First-principles data

| formula | symmetry | system | theory | result | measured |
|---|---|---|---|---|---|
| Cs3SeO4F | P-43m | on the lattice of Cs3TeO4F | HSE06 | lowest zone-center optical phonon frequency (negative if imaginary) 36.84 1/cm | - |
| tetragonal HfTaIn4 | P4/mmm | +2% (001) biaxial strain | r²SCAN | lowest zone-center optical phonon frequency (negative if imaginary) 63.01 1/cm | - |
| tetragonal TaPt2Ni | I4/mmm | - | SevenNet-l3i5 (machine-learned potential) | lowest zone-center optical phonon frequency (negative if imaginary) 86.06 1/cm | - |
| cubic Y2Sc6N | Fm-3m | - | PBEsol | lowest zone-center optical phonon frequency (negative if imaginary) 91.12 1/cm; electron-phonon coupling strength λ 0.701; electron mean free path (EMFP) at 300 K 1.547 nm | - |
| cubic Cs2RbPF6 | Fm-3m | lattice parameters set to Cs2RbAsF6 values | SOGGA | lowest zone-center optical phonon frequency (negative if imaginary) -164.3 1/cm; average high-frequency dielectric constant 2.536; long-wavelength refractive index n∞ averaged over polarisation directions 1.593; double refraction (ne − no) 0.000 | - |
| hexagonal CuSnBi | P63mc | - | PBEsol | lowest zone-center optical phonon frequency (negative if imaginary) 36.63 1/cm | - |
| stishovite (SiO2) | P42/mnm | -1% uniaxial strain along [100] | PBEsol | lowest zone-center optical phonon frequency (negative if imaginary) 217.0 1/cm; average κL at 300 K 85.44 W/(m K); basal-plane (⊥ c) lattice thermal conductivity at T = 300 K 67.48 W/(m K); phonon thermal conductivity along the c-axis at 300 K 121.4 W/(m K); lattice thermal conductivity (κxx + κyy + κzz)/3 at 300 K with one isotope per element 87.38 W/(m K) | unstrained SiO2 (P42/mnm): thermal conductivity = 80 W/(m K) (single crystal, 295 K, time-domain thermoreflectance) |
| rhombohedral Sb2Se2Te | R-3m | -2% uniaxial deformation along [11-20] | PET-OMat-S+D3(BJ) (machine-learned potential) | lowest zone-center optical phonon frequency (negative if imaginary) 58.93 1/cm | - |
| trigonal ordered Ga0.5Al0.5P0.75As0.25 | P3m1 | - | PET-OMAD-S (machine-learned potential) | lowest zone-center optical phonon frequency (negative if imaginary) 51.65 1/cm | - |
| CsLiCdS2 | P3m1 | - | PBEsol | lowest zone-center optical phonon frequency (negative if imaginary) 55.64 1/cm; average high-frequency dielectric constant 4.859; average κL at 300 K 2.271 W/(m K); basal-plane (⊥ c) lattice thermal conductivity at T = 300 K 2.372 W/(m K); phonon thermal conductivity along the c-axis at 300 K 2.070 W/(m K); lattice thermal conductivity (κxx + κyy + κzz)/3 at 300 K with one isotope per element 2.281 W/(m K) | - |
| CoSn2 | I4/mcm | +2.4% uniaxial strain along [100], other dimensions held | PBEsol | lowest zone-center optical phonon frequency (negative if imaginary) 100.3 1/cm | - |
| CS14 | R-3m | at 1.5 GPa | HSE06+D3 | lowest zone-center optical phonon frequency (negative if imaginary) 31.41 1/cm | - |
| ZrO2 | P42/nmc | - | r²SCAN | lowest zone-center optical phonon frequency (negative if imaginary) 102.1 1/cm; average high-frequency dielectric constant 5.074; long-wavelength refractive index n∞ averaged over polarisation directions 2.253; double refraction (ne − no) -0.132 | electronic permittivity = 4.9 (tetragonal, orientation average); ZrO2 (baddeleyite, P21/c): size of the birefringence = 0.07 (greatest minus least index); ZrO2 (tetragonal, P42/nmc): refractive index = 2.05 (film, visible region, approximate) |
| monoclinic MgGeP2O8 | C2/m | +2% [001] uniaxial strain, lateral dimensions fixed | PBEsol | lowest zone-center optical phonon frequency (negative if imaginary) 128.3 1/cm; average high-frequency dielectric constant 3.099; long-wavelength refractive index n∞ averaged over polarisation directions 1.760 | - |
| MgMnCr4Se8 | F-43m | - | r²SCAN | lowest zone-center optical phonon frequency (negative if imaginary) 91.30 1/cm | - |
| rhombohedral RbCd4P2As | R-3m | +1% (0001) biaxial strain | r²SCAN | lowest zone-center optical phonon frequency (negative if imaginary) 36.14 1/cm | - |
| C16 Zr2Ni | - | +2.25% [110] uniaxial strain, lateral dimensions fixed | HSE06 | lowest zone-center optical phonon frequency (negative if imaginary) 118.7 1/cm | - |
| orthorhombic K2PtP2 | Cmcm | - | PBEsol | lowest zone-center optical phonon frequency (negative if imaginary) 28.96 1/cm | - |
| monoclinic Ba2N2H | C2/c | - | PBEsol | lowest zone-center optical phonon frequency (negative if imaginary) 65.10 1/cm | - |
| monoclinic ordered Sn0.25Si0.125Ge0.625 | Cm | +3% (001) biaxial strain | GFN1-xTB (tight binding) | lowest zone-center optical phonon frequency (negative if imaginary) 40.33 1/cm | - |
| Cd3ZnSe2Te2 | P3m1 | - | vdW-DF2 | lowest zone-center optical phonon frequency (negative if imaginary) 23.13 1/cm | - |
| tetragonal ordered Cd0.5Hg0.5S | P-4m2 | at 2 GPa | CHGNet 0.3.0 (machine-learned potential) | lowest zone-center optical phonon frequency (negative if imaginary) 30.94 1/cm | - |
| tetragonal Al2SiTe | I-42d | sheared by +0.75% between the [001] and [100] axes | HSE06 | lowest zone-center optical phonon frequency (negative if imaginary) 80.11 1/cm | - |
| tetragonal MgAl2Se4 | I-42m | +1.5% (001) biaxial strain | r²SCAN | lowest zone-center optical phonon frequency (negative if imaginary) 95.61 1/cm; average high-frequency dielectric constant 4.942; long-wavelength refractive index n∞ averaged over polarisation directions 2.223; double refraction (ne − no) -0.082 | - |